Computed values

- Cs₅RbPdTe₂ (space group I-4m2, No. 119): PBE volume 56.6 Å³ per atom
- shandite-type Co₃In₂S₂: PBE volume 16.0 Å³ per atom; vs experimental value: volume = 15.93 Å³/atom (diffraction)
- Co₄NiGa (space group P-6, No. 174): r²SCAN volume 11.1 Å³ per atom
- NaBiF₄ (space group P4/mmm, No. 123): HSE06 volume 14.4 Å³ per atom
- Cs2NaTeBr6 (space group I4/mmm): r2SCAN+rVV10 volume 36.6 Å³ per atom
- CeFeSi (space group P4/nmm, No. 129): r²SCAN volume 18.9 Å³ per atom
- Hg₂PtI₆ (space group P-1, No. 2): optB86b-vdW volume 36.6 Å³ per atom
- CeNiGa₂ (space group Cmmm, No. 65): r²SCAN volume 18.8 Å³ per atom